{"compound": "tetragonal Ga2S3 (gallium(III) sulfide)", "space_group": "I-4m2, No. 119", "method": "HSE06+D3", "net magnetic moment μ [Bohr magnetons per atom]": 0.00}
{"compound": "monoclinic Rb2BaCaF6", "space_group": "P2_1, No. 4", "method": "r²SCAN", "theoretical band gap [eV]": 6.71}
{"compound": "trigonal LiIrSe2", "space_group": "P-3m1, No. 164", "system": "face: (0 0 1)", "method": "r²SCAN+rVV10", "area fraction of {0001} facets in the Wulff shape [%]": 24}
{"compound": "Pr2FeCoSi6", "space_group": "Amm2", "method": "r²SCAN", "ΔE_f [eV per atom]": -0.53}
{"compound": "orthorhombic NbRhSb", "space_group": "Pnma, No. 62", "method": "r²SCAN+rVV10", "ΔE_f [eV per atom]": -0.40}
{"compound": "CsCa(CN)3", "space_group": "Fm-3m", "method": "HSE06", "theoretical band gap [eV]": 6.67}
{"compound": "HfO2: polar orthorhombic HfO2 with 1 H added, in charge state +1, structure ba88db", "method": "Our DFT code (PBEsol)", "E_rel (start = 0) [eV]": -0.55}
{"compound": "(dimethylamino)trichlorogermane (450 °C)", "method": "Our DFT code (PBE-D3)", "reaction energy (oxide surface) [eV]": -0.15, "log₁₀ of the selectivity S for oxide": 1.04, "log10 of the exposure required to coat the hole, in Pa·s": 3.31, "log10 fractional coverage, slower-reacting surface": -0.61}
{"compound": "CoPt3Sb8", "space_group": "R-3", "method": "r²SCAN", "ΔE_f [eV per atom]": -0.39}
{"compound": "tetragonal SrIr2Al2", "space_group": "P4/nmm, No. 129", "system": "(1 0 1) surface", "method": "r²SCAN", "vacuum work function [eV]": 3.08}
{"compound": "wurtzite aluminum phosphide", "method": "r²SCAN", "D_calc [g cm⁻³]": 2.34, "ΔE vs. competing phases [meV atom⁻¹]": 5, "cohesive energy per atom [eV per atom]": 4.23, "experiment": "AlP (F-43m): cohesive energy 197.6 kcal/mol, or 4.284 eV per atom (atomization energy per formula unit); AlP (cubic, F-43m): density 2.4 g/cm³ (300 K)"}
{"compound": "BaGaF5", "space_group": "P212121", "method": "r²SCAN", "ΔE_f [eV per atom]": -3.53}
{"compound": "SrZn2Si2O7", "space_group": "Cmcm", "system": "ion: H, by: interstitial", "method": "the learned potential PET-MAD (on structures that it relaxed and DFT didn't)", "H interstitial migration energy E_m (machine learning interatomic potential) [eV]": 0.31}
{"compound": "La5Tl2", "space_group": "I4/mmm", "method": "PBE", "cell volume per atom [Å^3/atom]": 33.9}
{"compound": "B2 LiMg", "space_group": "Pm-3m, No. 221", "system": "(2 1 0) surface", "method": "r²SCAN+rVV10", "specific surface energy [J/m²]": 0.81}
{"compound": "tetragonal NdRhPb3", "space_group": "I4mm, No. 107", "method": "a learned potential, on a structure that the potential relaxed and DFT didn't", "mean atomic volume of the structure optimised with a machine-learned potential and not with DFT [Å^3/atom]": 26.09, "MLFF formation energy E_form of the MLFF-optimised structure without DFT re-optimisation [eV per atom]": -0.286, "machine-learned force field energy above the hull of competing phases (MLFF-optimised geometry, not optimised by DFT) [meV atom⁻¹]": 174}
{"compound": "BaCo2Al9", "space_group": "P6/mmm", "system": "interstitial H", "method": "r²SCAN", "E_bind (single H interstitial) [eV]": -0.01, "volume occupied by a single inserted H atom [Å^3]": 2.2, "change in total magnetic moment of the cell on adding one H atom [μB]": 0.00}
{"compound": "trigonal BaBiVO6", "space_group": "P3, No. 143", "method": "r²SCAN+U", "cell volume per atom [Å^3/atom]": 15.7}
{"compound": "MoS2, doped with 10^17.85 cm⁻³ P, grown at 635 °C with anion share 0.65", "method": "VASP (PBEsol with hybrid band edges)", "remark": "an upper limit", "log10 of the compensating charge concentration in cm⁻³": 12}
{"compound": "Al3InP4 (1 µm, 1e15 cm⁻³ doping)", "method": "VASP (PBE)", "remark": "an upper limit", "base-10 logarithm of the tunnel current density at breakdown [A/cm²]": -20}
{"compound": "Si: silicon with 2 B and 1 N added, and 2 Si removed, in charge state −1, structure 03ce9f", "method": "r²SCAN", "E_rel (start = 0) [eV]": -0.56}
{"compound": "monoclinic Rh4P3Te5", "space_group": "Pm, No. 6", "method": "r²SCAN", "theoretical band gap [eV]": 0.00}
{"compound": "tetragonal HgInAsSe", "space_group": "P-4m2, No. 115", "system": "(0 0 1) surface", "method": "PBE", "specific surface energy [J/m²]": 0.11}
{"compound": "cubic strontium manganite", "method": "r²SCAN", "net magnetic moment μ [Bohr magnetons per atom]": 0.00}
{"compound": "orthorhombic KSi3P3", "space_group": "Pmn2_1, No. 31", "method": "r²SCAN+rVV10", "cell volume per atom [Å^3/atom]": 23.4}
{"compound": "tetragonal Ba2OTe", "space_group": "P4/nmm, No. 129", "method": "r²SCAN", "cell volume per atom [Å^3/atom]": 32.4, "experiment": "volume 31.49 Å³/atom (200 K, diffraction)"}
{"compound": "orthorhombic TlTeF5", "space_group": "Pnma, No. 62", "method": "r²SCAN", "electronic contribution to the dielectric constant from r2SCAN": 2.67}
{"compound": "B2 TiRu", "space_group": "Pm-3m", "system": "(110) surface", "method": "PET-MAD, on structures that it relaxed and DFT didn't", "remark": "on (110), with the saddle 0.18 eV below the gas", "dissociative adsorption barrier of gas-phase N2 (MLIP, on MLIP-relaxed structures) [eV]": 0.00}
{"compound": "tetragonal Ho2RuPt", "space_group": "P4/mmm, No. 123", "method": "r²SCAN", "D_calc [g cm⁻³]": 13.17, "ΔE vs. competing phases [meV atom⁻¹]": -12, "density of states at the Fermi level [per eV per atom]": 0.24}
{"compound": "Sr incorporated in a 4-nanometer Ga22In14N36 film", "method": "HSE06 configuration-coordinate curves, with band edges from PBE+U shifted to HSE06", "energy barrier for electron capture [eV]": 0.213}
{"compound": "rhombohedral TlAlF6", "space_group": "R-3, No. 148", "method": "optB86b-vdW", "theoretical band gap [eV]": 3.10}
{"compound": "BaScSi", "space_group": "P4/nmm", "system": "(001) surface", "method": "r²SCAN+rVV10", "vacuum work function [eV]": 2.59}